Calculated properties

PBE predicts that Gd3Re2B10 [P2/m] has a volume of 11.0 Å3/atom.
r2SCAN+rVV10 predicts that CoCl₂ [P3̄m1] has a volume of 20.4 Å3/atom. In the lab, CoCl2 (R-3m) shows a volume of 21.09 Å³/atom (diffraction).
r2SCAN predicts that BaMg₁₅Se₁₆ [I4̄3m] has a volume of 27.3 Å3/atom.
HSE06 predicts that TlCaCl3 [Pm-3m] has a volume of 31.1 Å3/atom.
r2SCAN+rVV10 predicts that AgAuSe3 [C2/c] (no spin) has a volume of 24.2 Å3/atom.
r2SCAN+rVV10 gives Cs2PdO2 [C2/m] (no spin) a volume of 20.8 Å3/atom.
r2SCAN+rVV10 gives CsCd₄Sb₃ [Cmcm] a volume of 31.5 Å3/atom.
r2SCAN+U predicts that Tl₃FeF₅ [Cmcm] has a volume of 19.6 Å3/atom.